Simulation summary

Hf2SnSSe5 [#156], Al(Sn) defect, 1 out of 4 | HSE06+D3(BJ) (remark: doubtful) | computed width of the largest electronic gap close to EF 0.841 eV | total spin moment per cell 1 μB
PbTi3O7 [#11], Li(Pb) defect, 1 out of 4 | vdW-DF2 (remark: doubtful: the moment doesn't fit the electron count, so bands are partly filled on this k-mesh) | computed width of the largest electronic gap close to EF 1.684 eV | computed energy gap between occupied and unoccupied states 0.000 eV
rhombohedral boron nitride | DD-r2SCANH | computed width of the largest electronic gap close to EF 6.530 eV | computed energy gap between occupied and unoccupied states 6.530 eV; vs observed: optical gap 5.95 eV (3-layer polytype, 8 K, micro-photoluminescence)
chalcopyrite silver indium disulfide [#122] | HSE06 | computed width of the largest electronic gap close to EF 1.467 eV | computed energy gap between occupied and unoccupied states 1.467 eV; vs observed: band gap 1.9 eV (chalcopyrite, 298 K, low-temperature form)